Calculated properties

Task: estimate the DFT-LDA result for scandium titanium nitride (ScTi<sub>2</sub>N<sub>2</sub>) [Immm, no. 71].
Answer: electronic DOS in a window of about ±0.2 eV centered on the Fermi energy 0.566 states/eV per atom

Task: estimate the MACE-MPA-0 (machine-learned potential) result for N<sub>C</sub> (4-fold site) in SnSi<sub>7</sub>C<sub>2</sub>Ge<sub>6</sub> [Cm, no. 8] (1 of 6 replaced).
Answer: substitution energy E<sub>sub</sub> -1.08 eV

Task: estimate the HSE06 hybrid DFT result for CrPdAs [Pnma] (remark: doubtful: it includes the strain energy of another functional's geometry).
Answer: ΔH<sub>f</sub> -0.47 eV/atom

Task: estimate the r2SCAN+rVV10 result for Se<sub>i</sub>[0] in Y<sub>5</sub>SiSe<sub>5</sub> [P-1, no. 2] (33-atom supercell, elemental reference states) (remark: doubtful: it includes the strain energy of another functional's geometry).
Answer: defect formation energy 0.49 eV

Task: estimate the GGA-PBEsol result for Ti<sub>Nb</sub> in anti-NiAs-type niobium mononitride (1 of 18 replaced).
Answer: substitution energy E<sub>sub</sub> -1.07 eV

Q: What does GGA-PBEsol give for Ti2Rh4Ni2B [I4/mmm]?
A: The frequency of the lowest Γ-point optical mode (negative values denote imaginary frequencies) is 80.33 cm^-1.

Q: What does optB88-vdW give for ZrSn<sub>4</sub>S<sub>2</sub>Se<sub>8</sub> [Cm, no. 8] (remark: doubtful: it includes the strain energy of another functional's geometry)?
A: The ΔH<sub>f</sub> is -0.51 eV/atom.

Task: estimate the HSE06 hybrid DFT result for As<sub>S</sub> (5-fold site) in Y<sub>2</sub>OS<sub>2</sub> [P2<sub>1</sub>/c, no. 14] (1 of 16 replaced).
Answer: computed maximum bandgap in the neighbourhood of the Fermi energy 1.504 eV, computed HOMO-LUMO gap 1.340 eV, net spin magnetization integrated over the cell 1 Bohr magnetons and max. atomic spin moment m<sub>s</sub> 0.316 Bohr magnetons

Task: estimate the DFT-LDA result for the (11-20) surface of Zr2GaN [R3m] (6.4 Å film).
Answer: electronic DOS in a window of about ±0.2 eV centered on the Fermi energy 0.722 states/eV per atom

Q: What does DFT-LDA give for N<sub>i</sub>[0] in lanthanum aluminum silicide (LaAl<sub>2</sub>Si<sub>2</sub>) [P-3m1, no. 164] (45-atom simulation cell)?
A: The electronic DOS in a window of about ±0.4 eV centered on the Fermi energy is 0.316 states/eV per atom.

Task: estimate the HSE06 hybrid DFT result for CuSbTe (100) [Pnma, no. 62] (d<sub>slab</sub> = 12.8 Å) (remark: doubtful: it includes the strain energy of another functional's geometry).
Answer: surface energy 0.26 J m-2

Q: What does r2SCAN meta-GGA give for Br<sub>i</sub>[0] in KNaTeBr<sub>6</sub> [P312, no. 149] (27-atom supercell, elemental reference states)?
A: The defect formation energy is 0.62 eV.

Task: estimate the r2SCAN+SOC result for Re<sub>Ti</sub> in C11b Ti<sub>2</sub>Pd (1 of 18 replaced).
Answer: electronic DOS in a window of about ±0.4 eV centered on the Fermi energy 0.782 states/eV per atom

Q: What does rVV10 give for a sheet of BiTeSe<sub>4</sub> [P-1, no. 2] (2-layer slab)?
A: The ⟨d<sub>NN</sub>⟩ is 2.863 Å.

Task: estimate the r2SCAN meta-GGA result for B<sub>C</sub> (site 2 of 2) in Rb<sub>2</sub>PtC<sub>4</sub>N<sub>4</sub> [C2/c, no. 15] (1 of 16 replaced) (remark: doubtful: the cell isn't fully relaxed).
Answer: net spin magnetization integrated over the cell 1 Bohr magnetons and max. atomic spin moment m<sub>s</sub> 0.382 Bohr magnetons

Task: estimate the DFT-LDA result for a (110) film of V-Cr compound V<sub>5</sub>Cr<sub>3</sub> (thickness: approx. 8 Å).
Answer: electronic DOS in a window of about ±0.2 eV centered on the Fermi energy 1.101 states/eV per atom

Q: What does HISS give for the (100) facet of Fe-Pt-Ga compound FePt<sub>3</sub>Ga [C2/c, no. 15] (d<sub>slab</sub> = 4.4 Å) (remark: doubtful: it includes the strain energy of another functional's geometry)?
A: The surface energy is 1.50 J m-2.

Task: estimate the r2SCAN meta-GGA result for the (110) surface of CaCuO2 [Cmmm] (8.1 Å film).
Answer: ⟨d<sub>NN</sub>⟩ 1.936 Å, vertical distance between the film's topmost and bottommost nuclei 7.178 Å and shortest interatomic distance d<sub>min</sub> 1.748 Å

Q: What does r2SCAN meta-GGA give for potassium sodium lead chloride (KNa<sub>2</sub>Pb<sub>2</sub>Cl<sub>8</sub>) [P-1, no. 2]?
A: The atomic volume is 30.4 Å³ per atom.

Q: What does HISS give for the (100) facet of cadmium zinc telluride (Cd<sub>3</sub>Zn<sub>2</sub>Te<sub>5</sub>) [I-4m2, no. 119] (d<sub>slab</sub> = 4.5 Å)?
A: The computed E<sub>g</sub> (direct) is 3.092 eV.
Measurements on Zn0.40Cd0.60Te (alloy, F-43m) find a band gap of 1.84 eV (film, 4.5 K, exciton photoluminescence plus binding energy).

Task: estimate the r2SCAN meta-GGA result for the (110) facet of Zr-In-Sn compound ZrInSn<sub>2</sub> [P4/mmm, no. 123] (d<sub>slab</sub> = 8.2 Å).
Answer: workfunction 4.03 eV

Task: estimate the HSE06 hybrid DFT result for Mn2Fe5Al [I4/mmm].
Answer: computed VBM–CBM gap 0.00 eV

Task: estimate the DFT-LDA result for PtPS (001) [P2<sub>1</sub>3, no. 198] (d<sub>slab</sub> = 11.6 Å).
Answer: EA 5.35 eV

Q: What does HSE06 hybrid DFT give for the Ir-Zn-Al compound Ir<sub>2</sub>ZnAl [P4/mmm, no. 123]?
A: The electronic DOS in a window of about ±0.4 eV centered on the Fermi energy is 0.192 states/eV per atom.

Q: What does MS1 give for the Sr-Pt-Ga compound Sr<sub>3</sub>Pt<sub>4</sub>Ga<sub>7</sub> [P-1, no. 2]?
A: The electronic DOS in a window of about ±0.4 eV centered on the Fermi energy is 0.417 states/eV per atom.

Q: What does HSE06 hybrid DFT give for strontium lanthanum gold germanide (SrLaAuGe) [F-43m, no. 216] (remark: doubtful: it includes the strain energy of another functional's geometry)?
A: The ΔH<sub>f</sub> is -0.75 eV/atom.

Q: What does HLE17 give for Sb<sub>Te</sub> in Cs<sub>2</sub>TeI<sub>4</sub> [I4/mmm, no. 139] (1 of 4 replaced)?
A: The net spin magnetization integrated over the cell is 1 Bohr magnetons and the max. atomic spin moment m<sub>s</sub> is 0.412 Bohr magnetons.

Q: What does BEEF-vdW give for Cu<sub>Au</sub>[0] in Au-Cu-In compound Au<sub>4</sub>Cu<sub>3</sub>In [C2/m, no. 12] (32-atom supercell, elemental reference states) (remark: doubtful: it includes the strain energy of another functional's geometry)?
A: The defect formation energy is -0.05 eV.

Task: estimate the r2SCAN meta-GGA result for TaMo2RuGe8 [Pm].
Answer: electronic DOS in a window of about ±0.4 eV centered on the Fermi energy 0.253 states/eV per atom

Q: What does vdW-DF-cx give for the Ta-W-Ir-Co compound TaWIr<sub>3</sub>Co<sub>3</sub> [Amm2, no. 38]?
A: The computed VBM–CBM gap is 0.00 eV.

Q: What does WC give for the (10-10) facet of Mg-Pt-Ag compound Mg<sub>6</sub>Pt<sub>2</sub>Ag [P-3m1, no. 164] (d<sub>slab</sub> = 11.9 Å) (remark: doubtful: it includes the strain energy of another functional's geometry)?
A: The surface energy is 1.29 J m-2.

Task: estimate the HSEsol result for the (110) facet of Ag-Cu-Al compound Ag<sub>4</sub>CuAl<sub>3</sub> [P2/m, no. 10] (d<sub>slab</sub> = 7.4 Å).
Answer: electronic DOS in a window of about ±0.2 eV centered on the Fermi energy 0.285 states/eV per atom